compound	space group	system	theory	calculated band gap [eV]	measured
NbWS4	-	sheet	rSCAN	0.00	-
In2CO	R3m	-	WC	0.00	-
GeSiO4	C2221	+2% uniaxial strain along [001], other dimensions held	PBEsol	4.35	-
InTe (indium monotelluride)	P6_3/mmc	-	HSE06@PBE	0.71	InTe (P63/mmc): band gap = 1.8 eV (film, 2 layers, scanning tunnelling spectroscopy)
SnSi4C5	R3m	-	PBE	0.33	-
diopside (calcium magnesium metasilicate)	-	+1.5% uniaxial strain parallel to [010]	PBE0@PBE	7.48	-
ε-indium monoselenide	-	+2% (0001) biaxial strain, out-of-plane dimension fixed	B3PW91	1.03	unstrained InSe (P-6m2): band gap = 1.31 eV (4 K, near-band-edge photoluminescence peak)
NbCrN2 (niobium chromium nitride)	P4/mmm	under uniaxial strain of +3% in the [100] direction, other dimensions fixed	PBEsol	0.00	-